Simulation summary

optB86b-vdW predicts that CoF2 (space group P42/mnm) has a bulk modulus B of 111 GPa. In experiments on it, the bulk modulus is 102 GPa.
PBE0 predicts that double perovskite Sr2YbNbO6 has an ε(0) of 31.5. Measurements on it find a static permittivity of 31 (ceramic, microwave frequency).
HSE06+D3 predicts that Ca2Mg5Si8O22(OH)2 (space group C2/m) has an ε(0) of 6.4. Measurements on Ca2Mg5Si8O22(OH)2 (C2/m) find a static permittivity of 7.6 (tremolite).
optB86b-vdW gives Rh2VSn (space group I4/mmm) a local spin moment on V of 1.08 μB.
RPBE gives rutile-type iron(II) fluoride (remark: in its own antiferromagnetic order) a magnetization M of 0.00 μB per atom. Measurements on FeF2 (amorphous) find a saturation moment per atom of 1.3 μB (film, approximate; saturated at high field, below 21 K, magnetization).
DFT-HSE06 predicts that CrF2 (space group P21/c) (remark: in its own antiferromagnetic order) has a magnetization M of 0.00 μB per atom.
r²SCAN+rVV10 predicts that Eu3Fe5O12 (space group Ia-3d) has a bulk modulus B of 158 GPa. Experiment gives Eu3Fe5O12 (Ia-3d) a bulk modulus of 155 GPa (garnet, single crystal, 298 K, from single-crystal stiffnesses).
r²SCANh predicts that hexagonal copper monosulfide has a theoretical energy gap of 0.00 eV.
SCAN gives cubic perovskite thallium manganese chloride (space group Pm-3m) an elastic tensor component C33 of 71.4 GPa, an elastic tensor component C44 of 18.4 GPa and an elastic tensor component C66 of 18.4 GPa.
r²SCAN-L predicts that CrB-type HfPt has an E_f of -1.14 eV per atom. Measurements on it find a formation enthalpy of -226 kJ/mol (experimental value quoted from Gachon et al.).
RPBE predicts that Li2B4O7 (LTB) (space group I41cd) (remark: it relaxed far from the starting structure) has a length of lattice vector a of 9.665 Å and a c of 11.268 Å. When it is measured, a = 9.479 Å.
optB86b-vdW gives TiCl4 (titanium(IV) chloride) (space group P21/c) an atomic volume of 29.1 Å³/atom. When it is measured, the volume is 29.62 Å³/atom (150 K, diffraction).